Sn4HgPbS2Te4 [Cm, monoclinic] / N12 / effective mass of electrons 0.34 mₑ
lithium aluminate (LiAlO2) [I-42d, tetragonal] / r²SCAN / calculated density 2.720 g/cm3 / nearest-neighbor distance averaged over all atoms 1.822 Å / unit cell dimension a 4.398 Å / unit cell dimension c 8.323 Å / mean bond length between the O site and its 4 nearest neighbours 1.877 Å [experimental value: LiAlO2 (γ, P41212): density 2.55 g/cm³]
orthorhombic lanthanum tantalate, (100) plane strained biaxially by +1.5% / HSE (remark: without LO-TO splitting) / ω_max(Γ) 837 cm⁻¹ [experimental value: unstrained LaTaO4 (P21/c): highest zone-centre phonon 832 cm⁻¹ (polycrystal, 97.5% dense, infrared reflectivity fit)]
fluorite calcium fluoride, -2% [110] uniaxial strain / r²SCAN / calculated density 3.247 g/cm3 / nearest-neighbor distance averaged over all atoms 2.334 Å / shortest Ca–neighbor distance in the first coordination shell 2.334 Å / distance from Ca to its farthest first-shell neighbor 2.366 Å / mean transverse strain ε_trans 0.640 % [experimental value: unstrained CaF2 (Fm-3m): density 3.18 g/cm³ (natural)]
ordered Sr1.5Ca0.5NBr [R-3m, rhombohedral] / HSE / calculated direct band gap 2.183 eV
TiCoSi [P63mc, hexagonal] / LAK / density of states N(E) averaged over approximately EF ± 0.2 eV 0.813 states/eV per atom
Hf2SnSTe5 [Cm, monoclinic] / mTASK / density of states N(E) averaged over approximately EF ± 0.4 eV 0.391 states/eV per atom
CsRbGeBr4 [I4mm, tetragonal] / HISS / V/N 38.1 Å^3/atom